First-principles data

Mg2Zn2S3Se (P3m1) by GGA-PBEsol → volume 21.7 Å³ per atom
Cs4Au2AsP (Amm2) by rSCAN → mean electron mass 0.43 electron masses
PtAg3 (P63/mmc), input structure in space group P63/mmc by SOGGA → calculated band gap 0.00 eV
SrIr2P2 (I4/mmm), +1.5% uniaxial strain parallel to [110] by r²SCAN → volume 18.8 Å³ per atom
CaCo2Sn2 (I4/mmm) by DFT-LDA → density of states within about 0.2 eV of the Fermi level 0.659 states/eV per atom
beta-Ga2Se3 (Cc), +1% uniaxial strain parallel to [010] by r²SCAN → volume 25.3 Å³ per atom [observed: unstrained Ga2Se3 (Cc): volume = 24.56 Å³/atom (diffraction)]
CoAg6Al (P4/mmm), +1.5% biaxial strain in the (001) plane by EAM (force field) → energy relative to the unstrained cell 2.206 meV/atom, mean in-plane stress, positive in tension 1.381 GPa
Ni7Mg (Fm-3m), (001)-plane biaxial strain: +0.5% by GGA-PBEsol → density of states within about 0.2 eV of the Fermi level 1.269 states/eV per atom, spin polarisation near the Fermi level -63.42 %, largest spin moment on one atom 0.443 μB, magnetocrystalline anisotropy (positive for an easy axis) 0.002 meV/atom, magnetocrystalline anisotropy per volume (positive for an easy axis) 0.036 MJ/m³, orbital moment of the most magnetic element 0.033 μB